Calculated properties

Q: What does DFT (PBE) give for chalcopyrite copper gallium diselenide (at p = 1 GPa)?
A: The lattice parameter a is 5.641 Å, the cell parameter along the c axis is 11.20 Å, the density ρ is 5.427 g cm⁻³, the mean distance to the closest neighbouring atom is 2.427 Å, the minimum distance from Ga to its nearest neighbors is 2.458 Å and the longest Ga bond length in the first coordination shell is 2.458 Å.
Experiment gives CuGaSe2 (chalcopyrite, I-42d) at ambient pressure a = 5.614, c = 11.03 Å (298 K) and a density of 5.56 g/cm³.

Task: estimate the PET-MAD-S 1.6 (machine-learned potential) result for BaB2ZrO6 (R-3, rhombohedral).
Answer: average volume per atom 13.1 Å^3/atom
Experiment gives BaB2ZrO6 (R3c) a volume of 13.07 Å³/atom (diffraction).

Task: estimate the PBE+U result for TlPbV2F9 (C2/c).
Answer: net spin moment 0.00 Bohr magnetons per atom

Q: What does DFT (PBEsol) give for GaIn5PAs5 (P3m1, trigonal) (+1.5% biaxial strain parallel to (0001), zero out-of-plane strain)?
A: The strain energy per atom is 5.056 meV per atom and the average in-plane normal stress (+ tensile, − compressive) is 1.981 GPa.

Q: What does r2SCAN meta-GGA give for AlSnCuAs2 (Pmmm, orthorhombic) (remark: without LO-TO splitting)?
A: The top zone-centre optical mode is 312 cm^-1.

Task: estimate the DFT-LDA result for ZrHfSiGe (Pm, monoclinic) (remark: doubtful: it includes the strain energy of another functional's geometry).
Answer: enthalpy of formation -0.89 eV per atom

Task: estimate the WC result for beta-iron monoboride.
Answer: N(E) within ~0.2 eV of E_F 0.792 states/eV per atom, spin polarisation of the electronic states near the Fermi level -74.22 % and highest spin magnetic moment among all atomic sites 1.208 Bohr magnetons
Experimentally, it has an ordered moment of 1.1 μB (for Fe, 4 K, magnetisation).

Task: estimate the MACE-MPA-0+D3(BJ) (machine-learned potential) result for TiAlPbLaO6 (F-43m, cubic) (+2% strain applied along the [001] axis).
Answer: strain energy per atom 3.148 meV per atom and σ (uniaxial, tension positive) 4.263 GPa

Task: estimate the rev-vdW-DF2 result for BN (boron nitride) (Fmm2, orthorhombic) ((010)-plane biaxial strain: +1.2%).
Answer: lattice parameter a 2.543 Å, unit cell dimension b 6.564 Å, cell parameter along the c axis 4.397 Å, density ρ 2.247 g cm⁻³, mean distance to the closest neighbouring atom 1.467 Å and minimum distance from N to its nearest neighbors 1.467 Å
In the lab, unstrained BN (zincblende, F-43m) shows a density of 3.45 g/cm³ (298 K).

Q: What does DFT (PBE) give for GeTe (germanium telluride) (P63/mmc, hexagonal)?
A: The density ρ is 5.989 g cm⁻³, the mean distance to the closest neighbouring atom is 3.031 Å, the lattice parameter a is 4.192 Å, the cell parameter along the c axis is 7.296 Å and the smallest separation between any germanium atom and another atom is 3.031 Å.
In experiments on GeTe (R3m), the density is 6.2 g/cm³.

Q: What does PET-MAD-S 1.6 (machine-learned potential) give for LaB6 (lanthanum hexaboride) (Pm-3m, cubic)?
A: The average volume per atom is 10.4 Å^3/atom.
When it is measured, the volume is 10.26 Å³/atom (diffraction).

Task: estimate the DFT (PBEsol) result for TiPbO2S (Pmm2, orthorhombic) (remark: doubtful).
Answer: cell parameter along the c axis 4.358 Å

Q: What does GW (G0W0 from PBE) give for rock-salt sodium chloride?
A: The calculated minimum direct band gap is 8.144 eV.
In experiments on it, the band gap is 8.5 eV (NaCl structure, approximate value).

Task: estimate the GFN1-xTB (tight binding) result for a nanosheet of ordered WSe1.5S0.5 (remark: without LO-TO splitting).
Answer: top zone-centre optical mode 401 cm^-1

Q: What does vdW-DF-cx give for Cd3Au (Pm-3m, cubic) (+1.6% biaxial strain parallel to (001), zero out-of-plane strain)?
A: The calculated energy gap is 0.00 eV.

Task: estimate the RPBE result for TaP (tantalum phosphide) (P-6m2, hexagonal).
Answer: N(E) within ~0.2 eV of E_F 0.150 states/eV per atom and average Fermi velocity 4.141 10⁵ m/s

Task: estimate the r2SCAN meta-GGA result for InTlHg4Sr2 (R-3m, rhombohedral).
Answer: N(E) within ~0.2 eV of E_F 0.460 states/eV per atom

Task: estimate the PBE+U result for V6MnPb2O18 (R3, rhombohedral).
Answer: highest spin magnetic moment among all atomic sites 4.540 Bohr magnetons

Q: What does PBE0 give for ordered Ga0.75Al0.25As (P3m1, trigonal) (+3.6% strain applied along the [0001] axis)?
A: The calculated minimum direct band gap is 1.734 eV.
Measurements on Ga0.75Al0.25As (alloy, F-43m) find a band gap of 1.81 eV (film, 300 K, direct, reflectivity).

Task: estimate the DFT (PBE) result for SnPb2Se3 (P-3m1, trigonal) (remark: doubtful: the gap is so narrow that the bands may be crossed or inverted).
Answer: calculated energy gap 0.12 eV
When SnPb2Se3 (alloy, Fm-3m) is measured, the band gap is 0.1 eV (film, doped, 2 K, infrared Landau-level magneto-spectroscopy).

Task: estimate the r2SCAN+SOC result for Tl5Th3 (Cmcm, orthorhombic).
Answer: N(E) within ~0.4 eV of E_F 0.533 states/eV per atom

Q: What does PET-OMat-S (machine-learned potential) give for alpha-lithium aluminate (R-3m, rhombohedral) ((0001)-plane biaxial strain: +1%) (remark: without LO-TO splitting)?
A: The top zone-centre optical mode is 687 cm^-1.

Task: estimate the DFT (PBEsol) result for Te (tellurium) (Pm-3m, cubic) ((001)-plane biaxial strain: -1.2%).
Answer: average volume per atom 30.6 Å^3/atom
In the lab, unstrained Te (P3221) shows a volume of 33.77 Å³/atom (diffraction).

Task: estimate the LDA (VWN) result for AgCuSe (copper silver selenide) (P4/nmm, tetragonal) (+1.5% strain applied along the [110] axis) (remark: doubtful).
Answer: N(E) within ~0.2 eV of E_F 0.106 states/eV per atom

Q: What does PET-OMat-S (machine-learned potential) give for GeSi3C3Sn (Pm, monoclinic)?
A: The Debye temperature from elastic constants is 608.5 K.

Q: What does DFT (PBEsol) give for Mg3MnO4 (Pm-3m)?
A: The average volume per atom is 9.7 Å^3/atom.

Q: What does DFT (PBEsol) give for GeSi5 (C2/m, monoclinic) ((100)-plane biaxial strain: +2.4%)?
A: The calculated energy gap is 0.00 eV.

Q: What does DFT-LDA give for PtNbSe4 (P21/m, monoclinic)?
A: The N(E) within ~0.4 eV of E_F is 0.397 states/eV per atom.

Q: What does DFT-LDA give for Ge2C (I4/mmm) (remark: doubtful: it includes the strain energy of another functional's geometry)?
A: The enthalpy of formation is 1.35 eV per atom.

Task: estimate the PET-OMat-S (machine-learned potential) result for PbGe2Si7 (R3m).
Answer: bulk elastic modulus 69 GPa

Q: What does DFT (PBEsol) give for SnHfSr2O6 (P4/mmm, tetragonal) (at p = 7.5 GPa)?
A: The volume change is -4.012 %.

Task: estimate the PET-OMAD-S (machine-learned potential) result for Zr2CN (R-3m) (-0.75% uniaxial strain along [11-20]).
Answer: average volume per atom 12.2 Å^3/atom